Calculated properties

| compound | space group | functional | remark | result | experiment |
|---|---|---|---|---|---|
| cubic Laves phase ZrMo₂ | - | DFT-LDA | - | compression modulus 211 GPa | bulk modulus = 200.4 GPa |
| 1T-TiSe₂ | - | HSE06+D3 | - | lattice parameter along the a axis 3.469 Å; lattice parameter c 5.815 Å | a = 3.54, c = 6.007 Å (hexagonal) |
| spherocobaltite (CoCO₃) | - | DFT (PBEsol) | - | formation enthalpy -1.12 eV per atom | formation enthalpy = -722.7 kJ/mol (powder, 298 K, tabulated standard enthalpy of formation) |
| orthorhombic TiOCl | Pmmn, orthorhombic | HSEsol | - | average volume per atom 17.8 Å^3/atom | volume = 17.14 Å³/atom (diffraction) |
| bowieite (Rh₂S₃) | - | r²SCAN+rVV10 | - | lattice parameter along the a axis 8.485 Å; b-axis lattice constant 5.988 Å; lattice parameter c 6.143 Å | a = 8.462, b = 5.985, c = 6.138 Å (diffraction, on the paper's own axes) |
| monoclinic ErCl₃ | C2/m, monoclinic | revPBE | it relaxed far from the starting structure | average volume per atom 44.9 Å^3/atom | - |
| zinc-blende CuCl | F-43m | DFT-LDA | - | polycrystalline shear modulus G 12.4 GPa; tensile modulus (isotropic) 35.4 GPa; isotropic Poisson's ratio 0.421; single-crystal elastic constant C11 83.7 GPa; single-crystal elastic constant C12 69.6 GPa; single-crystal elastic constant C13 69.6 GPa | shear modulus = 8.9 GPa, Young's modulus = 24.8 GPa, Poisson's ratio = 0.396 (zincblende, Hill average from single-crystal stiffnesses, ultrasonic pulse), C11 = 47 GPa (sphalerite, 300 K), C12 = 36.3 GPa (cubic, single crystal, 298 K) |
| PdTe2 | P-3m1 | AM05 | - | lattice parameter along the a axis 4.043 Å; lattice parameter c 5.064 Å | a = 4.037, c = 5.126 Å (Cd(OH)2 type, 293 K, X-ray powder diffraction) |
| NbFeSb half-Heusler | - | vdW-DF-cx | - | lattice parameter along the a axis 5.900 Å | a = 5.953 Å (polycrystal, X-ray diffraction) |
| PbF2 | Fm-3m | optB88-vdW | - | single-crystal elastic constant C33 107 GPa; single-crystal elastic constant C44 20.6 GPa; single-crystal elastic constant C66 20.6 GPa | C44 = 24.54 GPa (fluorite, single crystal) |
| rutile FeF2 | P42/mnm | BEEF-vdW | in its own antiferromagnetic order | magnetic moment per atom 0.00 Bohr magnetons per atom | FeF2 (amorphous): saturation moment per atom = 1.3 μB (film, approximate; saturated at high field, below 21 K, magnetization) |
| pyrite FeS₂ | - | PBE+D3 | - | calculated minimum vertical gap between the valence and conduction bands 0.42 eV | - |